## Ga1 Mg1 N4 Sc1 Sn1 [Pm]
r²SCAN results
volume: 13 Å³ per atom

## S1 Ta3 Te7 W1 [Pm]
r²SCAN results
density of states within about 0.4 eV of the Fermi level: 0.504 states/eV per atom

## Nb1 O6 Sc1 Sn2 [Amm2]
r2SCAN0 results
theoretical smallest direct gap: 4.384 eV

## Bi1 S3 Sb1, two-dimensional crystal, +0.8% in-plane biaxial strain
optB88-vdW results
remark: doubtful
ionization potential: 6.6 eV

## Nb1 O2 [Pa-3], in the RuO2 lattice
LDA results
density of states within about 0.4 eV of the Fermi level: 0.586 states/eV per atom

## L12 Fe3Ni, -1% strain applied along the [001] axis
PBE results
theoretical band gap: 0.0 eV

## TiLi2Al [Fm-3m]
PBEsol results
volume: 14 Å³ per atom

## ordered Ge0.8Si0.2 [Imma], -3% isotropic strain within the (001) plane
PBEsol results
lattice constant a: 3.859 Å
lattice constant b: 3.861 Å
lattice constant c: 28.63 Å
density: 4.961 g/cm³
mean distance to the nearest neighbour: 2.396 Å
shortest distance from Si to its first shell of neighbours: 2.350 Å

## ordered Sn1.5Ge1.5N4 [Pm]
LDA results
mean electron effective mass: 0.19 electron masses

## As3 Ga2 In2 N1 [Pm], -0.5% isotropic strain within the (100) plane
PET-MAD-S 1.6 (machine-learned potential) results
volume: 22 Å³ per atom

## Mo2 S6 Ti1, two-dimensional crystal
PW91 results
work function: 5.8 eV

## Cu2 Ni1 Zn1 [P4/mmm]
PBE results
lattice constant a: 3.607 Å
lattice constant c: 3.706 Å
density: 8.650 g/cm³
mean distance to the nearest neighbour: 2.551 Å
shortest distance from Ni to its first shell of neighbours: 2.551 Å
longest distance from Ni to its first shell of neighbours: 2.586 Å
measured: a = 3.635, c = 3.635 Å (diffraction)

## Pb2SO5 [C2/m]
MACE-MPA-0 (machine-learned potential) results
formation energy: -1.6 eV per atom
measured: formation enthalpy = -1182 kJ/mol (lanarkite, 298 K)

## Co5 Ni1 Ti4 [P4/mmm]
r²SCAN results
remark: doubtful
volume: 13 Å³ per atom

## ordered RuGe0.5Si0.5 [P21], -1.5% strain applied along the [010] axis
PBE results
energy relative to the unstrained cell: 1.642 meV/atom
uniaxial stress, positive in tension: -2.558 GPa

## γ-CuBr [F-43m], +1.6% uniaxial strain along [110], other dimensions held
PBEsol results
energy relative to the unstrained cell: 1.116 meV/atom
uniaxial stress, positive in tension: 1.178 GPa